Computed values

When monoclinic Cu<sub>2</sub>O (C2/m) (element: Cu) is calculated with harmonic phonons in HSE06 (as a correction to r2SCAN's), the wavenumber of the lowest-lying q = 0 optical phonon at the HSE06 level (negative for an unstable mode) is 31 1/cm, the ω<sub>max</sub>(Γ) (HSE06, no LO-TO splitting) is 644 1/cm, the lowest phonon frequency at cell-doubling wavevectors (HSE06, negative if imaginary) is 15 1/cm, the largest imaginary phonon frequency (HSE06, given as negative, 0 if none) is 0 1/cm, the phonon ω<sub>max</sub> (HSE06) is 660 1/cm and the mean phonon wavenumber at the HSE06 level is 261 1/cm. When Cu2O (cuprite, Pn-3m) is measured, the highest zone-centre phonon is 605 cm⁻¹ (single crystal, infrared reflectance with Kramers-Kronig transformation).

We ran hybrid DFT (HSE06) on hexagonal HgMo<sub>3</sub>Te<sub>2</sub>Se<sub>4</sub> (P-6m2) and found that its calculated minimum direct band gap is 1.53 eV.

When monoclinic NiCrO<sub>2</sub> (P2<sub>1</sub>/m) is calculated with DFT (r2SCAN), the incompressibility is 178 GPa.

We ran HSE06 with independent particles, at long wavelengths on defect chalcopyrite MnGa<sub>2</sub>S<sub>4</sub> and found that its Δn(ω→0) (IPA on HSE06 bands) is 0.016 and its static refractive index (HSE06, independent-particle approximation) is 2.23.

We ran DFT (r2SCAN) on the (211) facet of cubic Sm<sub>4</sub>MgRh (F-43m) and found that its γ<sub>surf</sub> is 1.09 J m-2.

We ran PBE0, of the electrons alone, at long wavelengths on monoclinic Mg<sub>3</sub>Nb<sub>2</sub>O<sub>8</sub> (P2/c) and found that its refractive index anisotropy (Δn) is 0.232 and its refractive index is 1.918.

When cubic HgCd<sub>3</sub>Te<sub>4</sub> (P-43m) is calculated with r2SCAN+rVV10, the crystallographic density D<sub>x</sub> is 6.28 g cm⁻³, the E<sub>hull</sub> (compound itself excluded from the hull) is 4 meV per atom and the E<sub>coh</sub> per atom is 2.27 eV/atom.

We ran hybrid DFT (HSE06) on ilmenite-type LiNbO<sub>3</sub> and found that its volume is 11.2 Å³ per atom. As measured, LiNbO3 (R-3) has a volume of 11.26 Å³/atom (diffraction).